compound	space group	system	theory	remark	highest Γ-point phonon frequency [cm-1]	lab value
ScGe	Cmcm	-	DFT (r2SCAN)	without LO-TO splitting	264	-
aluminum scandium indium nitride AlSc4InN6	P3m1	-	DFT (r2SCAN)	without LO-TO splitting	694	-
intermetallic VIr2Rh	P4/mmm	biaxial ε_∥ = -2%, (110) plane	PET-OMAD-S (machine-learned potential)	without LO-TO splitting	251	-
NaOsF6	R-3m	-	DFT-PBEsol	without LO-TO splitting	673	-
Cs2ThBr5I	I4mm	+0.8% strain applied along the [100] axis	PET-MAD-S 1.6 (machine-learned potential)	without LO-TO splitting	179	-
intermetallic Nb4Mo	I4/m	biaxial ε_∥ = +1%, (001) plane	DFT (r2SCAN)	without LO-TO splitting	218	-
intermetallic MgZrFe4	F-43m	-	DFT-PBEsol	without LO-TO splitting	340	-
half-Heusler ZrRhBi	-	-	DFT (r2SCAN)	without LO-TO splitting	192	-
CdCN2	R-3m	-	DFT-PBEsol	without LO-TO splitting	2042	-
chromium nitride Cr3N2	R-3m	-	DFT-PBEsol	without LO-TO splitting	652	-
Ba3SrO4	Cmmm	-	DFT (r2SCAN)	without LO-TO splitting	417	-
marcasite FeS2	Pnnm	at 8 GPa	PET-OMAD-S (machine-learned potential)	without LO-TO splitting	485	FeS2 (Pnnm) at ambient pressure: highest zone-centre phonon = 455 cm⁻¹ (Raman scattering)
V6PdSi	Pm-3	-	DFT-PBEsol	without LO-TO splitting	332	-
lead mercury telluride PbHgTe2	Pmn21	at 1 GPa	vdW-DF2	without LO-TO splitting	119	-
BN	P-6m2	-4.5% strain along [1-100], no Poisson relaxation	rVV10	without LO-TO splitting	1481	unstrained BN (hexagonal, P63/mmc): highest zone-centre phonon = 1370 cm⁻¹ (Lorentz oscillator parameters from literature infrared data)
Pb4SnSe2Te3	R3m	-4.5% equibiaxial strain in (0001), other strain components zero	GFN1-xTB (tight binding)	without LO-TO splitting	223	-
CsSrInBr6	P312	on the lattice of CsSrInCl6	DFT-PBEsol	without LO-TO splitting	202	-
tungsten silicide W3Si4	I4/mmm	-	SevenNet-0 (machine-learned potential)	without LO-TO splitting	356	-
TaNS	C2/m	-	hybrid DFT (HSE06)	without LO-TO splitting	882	-
GeBi2SeTe3	R3m	+3.6% equibiaxial strain in (11-20), other strain components zero	r2SCAN+rVV10	without LO-TO splitting	176	-
intermetallic Cd2AgZn	P4mm	-	DFT-PBEsol	without LO-TO splitting	152	-
YCuOS	R-3m	-	MACE-MPA-0 (machine-learned potential)	without LO-TO splitting	384	-
TiPtSe3Te	P3m1	constrained to the HfPtSe3Te lattice	r2SCAN+D3(BJ)	without LO-TO splitting	261	-
CdIn2GeSbAs3	Cm	-1.5% strain applied along the [010] axis	DFT (r2SCAN)	without LO-TO splitting	250	-